First-principles data

| Formula | Space group | Case | measured | Functional | Remark | Result |
|---|---|---|---|---|---|---|
| Li2PbSn | P4/mmm | +3% uniaxial strain along [110] | - | PBE | - | lattice constant a 5.029 Å; lattice constant c 3.472 Å; density 6.430 g/cm³; mean distance to the nearest neighbour 3.055 Å; shortest distance from Pb to its first shell of neighbours 3.055 Å; longest distance from Pb to its first shell of neighbours 3.055 Å |
| AgAuCu2 | Pmm2, No. 25 | (001) biaxial strain, ε = +1% | - | PBEsol | - | lattice constant a 2.778 Å; lattice constant b 4.375 Å; lattice constant c 4.770 Å; density 12.37 g/cm³; mean distance to the nearest neighbour 2.705 Å; shortest distance from Ag to its first shell of neighbours 2.712 Å |
| rutile GeO2 | P42/mnm | at 15 GPa | GeO2 (rutile, P42/mnm) at ambient pressure: a = 4.395, c = 2.859 Å, density = 6.28 g/cm³ (298 K) | PBEsol | - | lattice constant a 4.324 Å; lattice constant c 2.857 Å; density 6.506 g/cm³; mean distance to the nearest neighbour 1.862 Å; shortest distance from Ge to its first shell of neighbours 1.862 Å; longest distance from Ge to its first shell of neighbours 1.863 Å |
| K2S5Si3Sr8 | Fmm2, No. 42 | under 0.5 GPa | - | r2SCAN | - | lattice constant a 12.15 Å; lattice constant b 15.88 Å; lattice constant c 11.02 Å; density 3.196 g/cm³; mean distance to the nearest neighbour 2.853 Å; shortest distance from Sr to its first shell of neighbours 2.751 Å |
| Ni2Sn2Tb | P4/nmm, No. 129 | - | - | PBE | - | lattice constant a 4.374 Å; lattice constant c 10.18 Å |
| SnSe2 | - | sheet | - | PBEsol | - | lattice constant a 3.803 Å; mean distance to the nearest neighbour 2.709 Å; height between the outermost atoms 3.174 Å |
| O6Pb2SnTi | Pmm2, No. 25 | (001) biaxial strain, ε = -0.5% | - | PBE | - | lattice constant a 4.014 Å; lattice constant b 7.963 Å; lattice constant c 4.332 Å; density 8.120 g/cm³; mean distance to the nearest neighbour 2.062 Å; shortest distance from Sn to its first shell of neighbours 2.026 Å |
| KScZr2O6 | Pmm2 | - | - | PBEsol | - | lattice constant a 3.581 Å; lattice constant b 7.910 Å; lattice constant c 4.997 Å; density 4.253 g/cm³; mean distance to the nearest neighbour 2.072 Å; shortest distance from Zr to its first shell of neighbours 1.932 Å |
| α-beryllium dichloride | - | - | a = 5.285, b = 9.807, c = 5.227 Å (diffraction, on the paper's own axes) | PBE+D3(BJ) | doubtful | lattice constant a 5.202 Å; lattice constant b 9.826 Å |
| Gd2AlGe3 | Pnma | - | a = 6.803, b = 4.228, c = 17.817 Å (polycrystal, X-ray powder diffraction, on the paper's own axes) | PBE+U | - | lattice constant a 6.863 Å; lattice constant b 4.239 Å; lattice constant c 18.00 Å |
| CHf5N4 | R-3m, No. 166 | (0001) biaxial strain, ε = +1.5% | - | PBE | - | lattice constant a 3.273 Å; lattice constant c 39.04 Å; density 13.21 g/cm³; mean distance to the nearest neighbour 2.282 Å; shortest distance from Hf to its first shell of neighbours 2.274 Å; longest distance from Hf to its first shell of neighbours 2.337 Å |
| cristobalite-type boron orthophosphate | I-4, No. 82 | - | a = 4.33 Å (powder, X-ray diffraction), density = 2.81 g/cm³ | r2SCAN | - | lattice constant a 4.352 Å; lattice constant c 6.659 Å; density 2.786 g/cm³; mean distance to the nearest neighbour 1.474 Å |
| AsFMgZn | P3m1, No. 156 | under 6 GPa | - | PBEsol | - | lattice constant a 4.358 Å; lattice constant c 4.444 Å; density 4.171 g/cm³; mean distance to the nearest neighbour 2.158 Å |
| GeSi | P3m1, No. 156 | - | - | PBE | - | lattice constant a 3.962 Å; lattice constant c 12.98 Å; density 3.790 g/cm³; mean distance to the nearest neighbour 2.409 Å; shortest distance from Si to its first shell of neighbours 2.358 Å; longest distance from Si to its first shell of neighbours 2.446 Å |
| WMoS2Se2 | P-6m2 | -1.5% biaxial strain in the (0001) plane | - | PBE+D3(BJ) | - | lattice constant a 3.163 Å; lattice constant c 12.52 Å; density 7.683 g/cm³; mean distance to the nearest neighbour 2.459 Å; shortest distance from Se to its first shell of neighbours 2.507 Å; longest distance from Se to its first shell of neighbours 2.507 Å |
| Ag3Cu3Sn2 | R3m, No. 160 | - | - | PBEsol | - | lattice constant a 4.518 Å; lattice constant c 22.09 Å; density 9.591 g/cm³; mean distance to the nearest neighbour 2.699 Å |
| Cr4MnB2As | I4/mcm | - | - | PBE | - | lattice constant a 5.582 Å; lattice constant c 10.70 Å |
| FeNiPdPt | Cmmm, No. 65 | (001) biaxial strain, ε = +1.5% | - | PBE | - | lattice constant a 7.612 Å; lattice constant b 10.98 Å; lattice constant c 2.670 Å; density 12.38 g/cm³; mean distance to the nearest neighbour 2.614 Å; shortest distance from Ni to its first shell of neighbours 2.572 Å |
| C8Si7Sn | R3m, No. 160 | +2% [11-20] uniaxial strain | - | PBE | - | lattice constant a 3.162 Å; lattice constant c 62.12 Å; density 3.766 g/cm³; mean distance to the nearest neighbour 1.905 Å; shortest distance from Sn to its first shell of neighbours 2.063 Å; longest distance from Sn to its first shell of neighbours 2.214 Å |
| Gd2CuAl12 | P4/nbm | - | - | PBE+U | - | lattice constant a 6.028 Å; lattice constant c 15.93 Å |
| N3NbTa2 | P3m1, No. 156 | - | - | r2SCAN | - | lattice constant a 3.151 Å; lattice constant c 18.20 Å; density 10.54 g/cm³; mean distance to the nearest neighbour 1.971 Å |
| CdMgZn2Te4 | Pmm2 | +1.5% uniaxial strain along [010] | - | PBE | - | lattice constant a 4.492 Å; lattice constant b 9.109 Å; lattice constant c 6.364 Å; density 4.960 g/cm³; mean distance to the nearest neighbour 2.733 Å; shortest distance from Cd to its first shell of neighbours 2.847 Å |
| Ni2Ta | I4/mmm, No. 139 | - | a = 3.16, c = 7.95 Å (Cr2Al type, X-ray powder diffraction) | PBE | - | lattice constant a 3.176 Å; lattice constant c 7.893 Å; density 12.44 g/cm³; mean distance to the nearest neighbour 2.601 Å |
| PtNiSi2 | Pmn21 | - | - | LDA | - | lattice constant a 3.486 Å; lattice constant b 5.318 Å; lattice constant c 5.724 Å; density 9.700 g/cm³; mean distance to the nearest neighbour 2.332 Å; shortest distance from Si to its first shell of neighbours 2.329 Å |